Calculated properties

Measurements on ScN (Fm-3m) find a highest zone-centre phonon of 340.7 cm⁻¹ (film, spectroscopic ellipsometry). Within MS2, rock-salt scandium nitride (remark: without LO-TO splitting) is found to have a maximum zone-center phonon frequency (no LO-TO splitting) of 339 cm-1. Within MACE-MPA-0 (machine-learned potential), NaLiFe2Sb2 [P4mm] is found to have an elastic stiffness coefficient c44 of 8.09 GPa. orthorhombic CoNiPAs [Pmm2] (pressure: 8 GPa) was studied in PET-OMat-S (machine-learned potential), where its cell volume per atom equals 12.6 Å³ per atom. Within HSE, orthorhombic SrPbAsI [Pmm2] is found to have a calculated smallest valence-to-conduction band gap at the same k-point of 1.635 eV.